DFT results

According to r2SCAN+rVV10, triclinic P4O7S (space group P-1, #2) has a volume of 15.0 Å³/atom.
According to r2SCANh, triclinic Cd7Ga8SnP8S8 (space group P1, #1) has a volume of 22.6 Å³/atom.
According to r2SCAN+rVV10, orthorhombic Bi2TiO5 (space group Cmc21, #36) has a volume of 15.0 Å³/atom.
According to r2SCAN+rVV10, trigonal CaMg2P2 (space group P-3m1, #164) has a volume of 21.3 Å³/atom.
At the r2SCAN meta-GGA level, orthorhombic Cs2O2 (space group Immm, #71) shows a volume of 26.3 Å³/atom. In experiments on it, the volume is 26.11 Å³/atom (diffraction).
According to r2SCANh, triclinic RbAg7B24O40 (space group P1, #1) has a volume of 9.4 Å³/atom.
At the HSE06 hybrid DFT level, orthorhombic LiBiO3 (space group Pccn, #56) shows a volume of 11.6 Å³/atom.
At the r2SCAN+rVV10 level, HfTi4N4 (space group I4/m) shows a volume of 10.9 Å³/atom.
According to r2SCAN meta-GGA, orthorhombic Y3Pd2Si3 (space group Cmcm, #63) has a volume of 19.6 Å³/atom.
According to r2SCAN+rVV10, Sb2SiTe4 (space group R-3m) has a volume of 30.4 Å³/atom.
At the r2SCAN meta-GGA level, rhombohedral Hf16Mo16C33 (space group R3m, #160) (non-spin-polarized) shows a volume of 11.4 Å³/atom.
At the r2SCAN meta-GGA level, cubic Ta3Sb (space group Pm-3n, #223) shows a volume of 18.3 Å³/atom. Experiment gives it a volume of 18.24 Å³/atom (diffraction).
At the HSE06 hybrid DFT level, Nowotny–Juza LiZnP shows a volume of 15.7 Å³/atom. In experiments on LiZnP (F-43m), the volume is 16.08 Å³/atom (diffraction).
At the DFT (PBEsol) level, cubic Nb3Co3C (space group Fd-3m, #227) shows a volume of 12.5 Å³/atom.
According to HSE06 hybrid DFT, rhombohedral La2MgSnO6 (space group R-3, #148) has a volume of 12.8 Å³/atom.
According to r2SCAN+rVV10, orthorhombic SmBiS3 (space group Pnma, #62) has a volume of 23.9 Å³/atom.